First-principles data

InGaZnO4 (Cmcm), Sn substituting for In, 1 in 4 by HSE06 hybrid DFT → theoretical widest band gap in the vicinity of the Fermi level 2.215 eV, theoretical E_LUMO − E_HOMO 0.000 eV [expt.: undoped InGaZnO4 (R-3m): band gap 3.27 eV (powder, optical gap)]
triclinic Ag₂AlAsS₄ (P1, #1), point defect Vac(S)× (site 2 of 4), 32-atom cell by HSE06 hybrid DFT → theoretical widest band gap in the vicinity of the Fermi level 1.921 eV, theoretical E_LUMO − E_HOMO 1.921 eV
tetragonal ZnSb₂ (P4₃2₁2, #96), point defect Al(Zn), 1 in 8 by DFT (PBEsol) (remark: doubtful) → theoretical widest band gap in the vicinity of the Fermi level 0.430 eV
stannite-type Cu₂HgSnTe₄, point defect S(Te), 1 in 16 by PBE0 → theoretical widest band gap in the vicinity of the Fermi level 1.039 eV, theoretical E_LUMO − E_HOMO 1.039 eV